formula & space group & theory & volume [Å³ per atom] & observed \\
\hline
dhcp Pd & P63/mmc & DFT-PBE & 15 & Pd (Fm-3m): volume 14.71 Å³/atom (diffraction) \\
monoclinic NiAl₂ & P2₁/m & EAM (force field) & 13 & - \\